Computed values

Compound	Space group	Case	Method	Result	expt.
Ti2ZrTe	I-4, no. 82	-	DFT-r2SCAN	volume 20.1 Å³/atom	-
In31AuTe16Se32	Cm, no. 8	-	r²SCAN+rVV10	energy of formation -0.54 eV/atom	-
LaTlTe4	P4/nbm, no. 125	atoms: as cut	G₀W₀@r²SCAN	calculated band gap by G0W0 0.87 eV	-
CrTi2B6	P6/mmm, no. 191	-	DFT-r2SCAN	largest atomic moment 2.00 μB; magnetisation 0.32 T; size of the spin polarisation at Fermi level 33 %; lead of parallel spins over the best other order 89 meV per magnetic atom	-
GaGd	Cmcm, no. 63	-	DFT-r2SCAN	shear modulus 40 GPa; Young's modulus 100 GPa	-
tetragonal perovskite strontium tantalum oxynitride	-	-	DFT-HSE06	calculated band gap 2.02 eV	band gap 2.1 eV (tetragonal perovskite, powder, diffuse reflectance)
Mo5As4	I4/m, no. 87	-	DFT-r2SCAN	energy of formation -0.32 eV/atom	-
Sc2Sr3O6	I4/mmm, no. 139	-	r²SCAN+rVV10	shear modulus 56 GPa; Young's modulus 144 GPa	-